Calculated properties

compound, space group, system, functional, remark, result, experiment
S2Se2SnZr, "P-4, no. 81", -, r2SCAN, -, volume 31.4 Å³ per atom, -
CoNbPt2, "P4/mmm, no. 123", -, PBEsol, -, elastic Debye temperature 403.7 K, -
Ga3Sc2, "Immm, no. 71", "+1.5% (100) biaxial strain, out-of-plane dimension fixed", PET-OMAD-S (machine-learned potential), -, "energy relative to the unstrained cell 4.430 meV/atom; mean in-plane stress, positive in tension 2.497 GPa", -
FeAuSb4, P2/m, -, PET-OMat-S (machine-learned potential), -, lowest optical phonon at the zone centre (negative if imaginary) 73.60 cm⁻¹, -
Pd4Pt3Sn, "C2/m, no. 12", -, HSE06, doubtful: it includes the strain energy of another functional's geometry, formation energy -0.33 eV per atom, -
BaCu2Pt3, "P6/mmm, no. 191", uniaxial strain ε = -2.4% along [0001], PBEsol, -, volume 17.4 Å³ per atom, -
Ni5Pd2Zn, "I4/mmm, no. 139", -, MACE-MPA-0 (machine-learned potential), -, shear modulus (Hill average) 72.08 GPa; Young's modulus (Hill average) 190.0 GPa; elastic constant C11 245.5 GPa; elastic constant C12 125.4 GPa; elastic constant C13 152.8 GPa; elastic constant C33 211.2 GPa, -
C10H10AuN2Se8, "P-1, no. 2", -, rVV10, -, bulk modulus 15 GPa, -
Ba2BiO6Ta, "C2/m, no. 12", (010) plane strained biaxially by +1.5%, GLLB-SC, -, calculated smallest direct gap 4.353 eV, "Ba2BiO6Ta (R-3): band gap 3.2 eV (film, 40 nm, optical absorption)"
Au2InLaO4, "C2/m, no. 12", -, HSE06, -, calculated band gap 2.48 eV, -
C5MoSi2Ti2, "P3m1, no. 156", "P3m1 ordering, 12% unlike pairs", r2SCAN, -, formation energy -0.08 eV per atom, -
SnPb6Si, Amm2, -, TASK, -, density of states within about 0.2 eV of the Fermi level 0.444 states/eV per atom, -
S2Se2SnW, "C2/m, no. 12", -, HSE06, -, density of states within about 0.2 eV of the Fermi level 0.294 states/eV per atom, -
BaIn2Ir, "Cmcm, no. 63", (001) plane strained biaxially by +1%, r2SCAN, -, lattice constant a 4.534 Å; lattice constant b 11.76 Å; lattice constant c 7.976 Å; density 8.737 g/cm³; mean distance to the nearest neighbour 2.880 Å; shortest distance from In to its first shell of neighbours 2.790 Å, "BaIn2Ir (Cmcm): a = 4.433, b = 11.513, c = 8.06 Å (diffraction, on the paper's own axes)"
Cu3PtRh3, "R3m, no. 160", -, PBEsol+DMFT, -, calculated band gap 0.00 eV, -
CaWMnP2, I-4m2, -, r2SCAN, doubtful: it relaxed to a cell whose proportions differ from the given one's by over 8%, formation energy -0.67 eV per atom, -
Cs2MgPbP2, P-4m2, on the lattice of Cs2MgCdP2, HSE06, -, calculated band gap 0.00 eV, -
HfIr2Mg2TiZn2, "P-4m2, no. 115", -, HSE06, -, volume 15.9 Å³ per atom, -
HfV3Mo2Ge4, Amm2, -, OFR2, -, density of states within about 0.2 eV of the Fermi level 0.804 states/eV per atom, -
InNa4S8ScY2, "C2/m, no. 12", (100) plane strained biaxially by +1%, Hartree-Fock, -, onset of strong absorption (10 per μm) 9.680 eV; reflectance at 589 nm 8.152 %; refractive index at 589 nm 1.799; extinction coefficient at 589 nm 0.000; refractive index at 193 nm 1.962; extinction coefficient at 193 nm 0.000, -
Sc3Ir2Ag3, P-62m, -, SevenNet-l3i5 (machine-learned potential), without LO-TO splitting, highest zone-center phonon 282 cm⁻¹, -
FeO8Sn2Ta, "Immm, no. 71", -, r2SCAN+rVV10, not the ground state, hole mass (harmonic mean over directions) 2.190 m_e; largest spin moment on one atom 4.069 μB, -
CsPbBr3 (caesium lead bromide), "R-3c, no. 167", -, evGW0@r2SCAN, -, calculated smallest direct gap 3.461 eV, -
C4H2N10O7, "Pc, no. 7", under 3 GPa pressure, SOGGA11, doubtful, electron effective mass 6.37 electron masses, -